Simulation summary

crystal, symmetry, system, method, remark, result, expt.
thallium telluride Tl2Te3, "C2/c, #15", -, r2SCAN+rVV10, -, calculated least direct gap 0.89 eV, "band gap = 0.7 eV (single crystal, conductivity and Hall effect)"
Re2Ni2Ir, P21/m, -, r²SCAN, -, volume 13 Å³ per atom, -
GeTa3Se6, "P6_322, #182", no spin, r²SCAN, -, volume 22 Å³ per atom, -
Sr2CuSbO6, I4/m, -, r²SCAN, -, formation energy -2.1 eV per atom, -
lithium manganese fluoride LiMn2F6, "Pc, #7", -, r2SCAN+U, -, volume 12 Å³ per atom, -
magnesium nickel oxide Mg3NiO4, "P4/mmm, #123", -, r2SCAN+U+rVV10, -, formation energy -2.6 eV per atom, -
molybdenum fluoride MoF3, "P4/mmm, #123", -, r²SCAN, -, calculated band gap 2.3 eV, -
B2 LuMg, Pm-3m, -, PBE, -, formation energy 0.0 eV per atom, -
Y2Bi intermetallic, "I4/mmm, #139", no spin, r²SCAN, -, bulk modulus 57 GPa, -
Li2IrCuZn2 intermetallic, "P-3m1, #164", -, r²SCAN, -, bulk modulus 95 GPa, -
calcium vanadium oxide CaVO3, "P4mm, #99", -, r2SCAN+U, -, formation energy -2.9 eV per atom, -
barium strontium yttrium oxide Ba2SrY4O9, "R3, #146", -, r²SCAN, -, formation energy -3.5 eV per atom, -
CrVO4, I41md, element: Cr, PBEsol+U+V, -, mean U by linear response 7.11 eV; mean V to the ligands by linear response 1.44 eV; d share of the valence-band top by PBEsol+U+V 17 %, -
rubidium potassium platinum carbide RbK3Pt2C4, "P-3m1, #164", -, r2SCAN+rVV10, -, bulk modulus 45 GPa, -
PbLiOBr, "Pnma, #62", -, DD-r2SCANH with spin-orbit coupling, -, calculated band gap 4.3 eV, -
TeO2, "P3_121, #152", -, r2SCANh, -, calculated band gap 3.6 eV, TeO2 (P41212): optical gap = 3.5 eV
yttrium vanadium iodide YVI6, "R-3, #148", -, r2SCAN+rVV10, -, density 5.14 g/cm³; energy above competing phases 90 meV/atom; cohesive energy 3.32 eV/atom, -
Pb3WO6, P21/c, -, r²SCAN, -, density 9.75 g/cm³; energy above competing phases 69 meV/atom; cohesive energy 5.03 eV/atom, -
half-Heusler YPdBi, F-43m, -, HSE06, -, calculated band gap 0.3 eV, "band gap = 0.1 eV (4.6 K, scanning tunnelling spectroscopy)"
tantalum nickel germanide Ta2Ni3Ge, "P6_3/mmc, #194", -, r²SCAN, -, formation energy -0.4 eV per atom, -
Fe4Rh intermetallic, "R-3m, #166", -, r²SCAN, -, volume 12 Å³ per atom, -
Co2O5S, "I4_1/amd, #141", -, r2SCAN+U, -, density 4.21 g/cm³; energy above competing phases 48 meV/atom, -
vanadium rhenium chloride VReCl6, "R-3, #148", -, r2SCAN+U, -, density 4.23 g/cm³, -
Y3Hg2Ga4, P-62m, -, r²SCAN, -, volume 22 Å³ per atom, -
tantalum nickel telluride Ta2NiTe3, "P2_1/m, #11", -, r2SCAN+rVV10, -, calculated band gap 0.0 eV, -
cesium uranium tantalum oxide CsUTaO6, "Imma, #74", -, r²SCAN, -, magnetic moment 0.0 μB per atom, -
vanadium chloride VCl2, "P-31c, #163", transition: Néel, r2SCAN+U+rVV10 fit to orders, -, Curie-Weiss temperature by the fit to orders -352 K; magnon bandwidth by the fit to orders 69 meV; magnon speed by the fit to orders 20.4 km/s, "VCl2 (CdI2 type, P-3m1): Curie-Weiss temperature = -437 K (magnetic susceptibility)"
Ca4FeO5, R-3m, -, r2SCAN+U+rVV10, the magnetic order is undecided, largest atomic moment 3.55 μB; magnetisation 0.36 T; lead of parallel spins over the best other order 0.0 meV per magnetic atom, -
BaSrS4, P4/nbm, -, r²SCAN, -, bulk modulus 49 GPa, -
Na6Li6Mg intermetallic, "P6/mmm, #191", -, r²SCAN, -, magnetic moment 0.0 μB per atom, -
sodium chloride NaCl, "F-43m, #216", -, PBE, -, volume 31 Å³ per atom, NaCl (Fm-3m): volume = 22.19 Å³/atom (diffraction)
lutetium silver telluride LuAgTe2, "P3m1, #156", -, DD-r2SCANH with spin-orbit coupling, -, calculated band gap 1.6 eV, -